Calculated properties

MnNiAl in P6₃/mmc, no. 194 was studied in r²SCAN+rVV10, where its magnetic moment equals 1.28 μB/atom. EuAg₅ in P6/mmm, no. 191 (-0.5% biaxial strain in the (0001) plane) was studied in PBE, where its magnetic moment equals 1.19 μB/atom. FePd (iron palladium) in R3̄m, no. 166 was studied in PBE, where its magnetic moment equals 1.60 μB/atom. Measurements on Fe0.5Pd0.5 (alloy, Fm-3m) find a saturation moment per atom of 1.604 μB. IrCoAl₂ in P4/mmm, no. 123 (+2% uniaxial strain along [110]) was studied in LDA, where its magnetic moment equals 0.00 μB/atom. Within revPBE, Mn₂Fe₅Ni in Amm2, no. 38 is found to have a magnetic moment of 1.79 μB/atom. CrTi₂HfN₄ in Pmmm, no. 47 (-2% biaxial strain in the (001) plane) was studied in rVV10, where its magnetic moment equals 0.20 μB/atom. EuHg₂P₄ in Fddd, no. 70 was studied in PBE+U, where its magnetic moment equals 1.03 μB/atom. Within r2SCAN, PbVGe₂ in P3m1, no. 156 (on the lattice of PbSiGe2) (remark: doubtful) is found to have a magnetic moment of 0.17 μB/atom. Within LDA, a two-dimensional structure of MnSiS₃ is found to have a magnetic moment of 0.48 μB/atom. K₆TiCrO₇ in Pc, no. 7 was studied in r2SCAN, where its magnetic moment equals 0.13 μB/atom. Co₃Ni₃PdZn in P4mm, no. 99 (-1.5% biaxial strain in the (110) plane) was studied in PBEsol, where its magnetic moment equals 0.87 μB/atom. IrCo2 in P-3m1 (+1.2% uniaxial strain along [0001]) was studied in PBE (remark: not the ground state), where its magnetic moment equals 1.15 μB/atom.